Calculated properties

Formula; Symmetry; System; Theory; Remark; Result; measured
tetragonal AuPd(110) surface; #129; 4.0 Å film; SevenNet-l3i5 (machine-learned potential); -; specific surface energy 1.20 J m-2; -
monoclinic In₃AsP₂; #9; -; GGA-PBEsol; doubtful: the gap is so narrow that the bands may be inverted; directionally averaged hole effective mass (harmonic mean) 0.055 m_e; -
rhombohedral Bi₂Te₃; #166; -; LDA; -; mean atomic volume 33.2 Å³ per atom; volume = 33.87 Å³/atom (diffraction)
trigonal Ti₃CN₂; #164; neutral V_C, 24-atom cell; r²SCAN; -; "average outward movement of the atoms coordinating the defect site 0.072 Å; displacement d_max of the most displaced host atom 0.073 Å"; -